Ti4NiAl8 (Cmmm) by DFT-r2SCAN => formation energy -0.5 eV/atom
Mg2SiO4 (Imma) by DD-r2SCANH => excess of the least direct gap over the band gap by DD-r2SCANH 0.03 eV
K3FeS3 (C2/m) by DFT-r2SCAN => formation energy -1.2 eV/atom
NiMn(AsO4)F (C2/c) by r2SCAN+U => formation energy -1.8 eV/atom
K2PdO2 (Immm) by DFT-r2SCAN => bulk modulus 64 GPa
Na5Cd4Pb11 (P4/mmm) by DFT-r2SCAN => density 8.60 g/cm³, energy above competing phases 18 meV/atom, cohesive energy 2.17 eV/atom, states at Fermi level 0.40 per eV per atom
MnPdF4 (I41md) by r2SCAN+U => magnetic moment 0.0 μB/atom
AgI (P-3m1) by r2SCAN+rVV10 => volume 32 Å³/atom [experimental value: AgI (P6mm): volume = 34.45 Å³/atom (diffraction)]
FePdOCl3 (C2/m) by r2SCAN+U+rVV10 => formation energy -1.0 eV/atom
HfNF (I4/mmm) by DFT-r2SCAN => calculated band gap 1.0 eV
BaHgIn (Pnma) by DFT-r2SCAN => formation energy -0.6 eV/atom
CoAlSi (F-43m) by r2SCAN+rVV10 => volume 13 Å³/atom
Na2PtBi (P63/mmc) by DFT-r2SCAN => formation energy -0.3 eV/atom
Mg2PtSi (P63/mmc) by DFT-r2SCAN => density 6.72 g/cm³, cohesive energy 4.11 eV/atom, states at Fermi level 0.214 per eV per atom
T′-La2CuO4 (I4/mmm) by DFT-HSE06 => formation energy -2.7 eV/atom
Li2CrF6 (P42/mnm) by r2SCAN+U (remark: the magnetic order is undecided) => largest atomic moment 1.64 μB, magnetisation 0.25 T, lead of parallel spins over the best other order 0.0 meV per magnetic atom
Co2Ni3Zn5 (P4mm) by DFT-r2SCAN => density 8.70 g/cm³, energy above competing phases 40 meV/atom, cohesive energy 3.22 eV/atom, states at Fermi level 0.43 per eV per atom
layered LiCrO2 (R-3m) by DFT-PBE => magnetic moment 0.0 μB/atom
K4NaAs2 (R-3m) by r2SCAN+rVV10 (remark: the magnetic order is undecided) => magnetic moment 0.1 μB/atom
cubic CaZrO3 (Pm-3m) by DFT-r2SCAN => bulk modulus 169 GPa, shear modulus 91 GPa, Young's modulus 231 GPa [experimental value: CaZrO3 (GdFeO3-type perovskite, Pnma): bulk modulus = 154 GPa (isothermal, from high-pressure compression); CaZrO3 (Pnma): Young's modulus = 180 GPa (ceramic)]
crednerite CuMnO2 by r2SCAN+U+rVV10 => formation energy -1.5 eV/atom
half-Heusler NaMgP by r2SCANh => volume 21 Å³/atom
NiZrF6 (Fm-3m) by r2SCAN+U => largest atomic moment 1.77 μB, magnetisation 0.00 T, lead of parallel spins over the best other order -2 meV per magnetic atom
MnSnO4 (P2/c) by the learned potential PET-OMATPES => height above the crystal of the lowest other structure found, in a learned potential at its own relaxed structures 2 meV per atom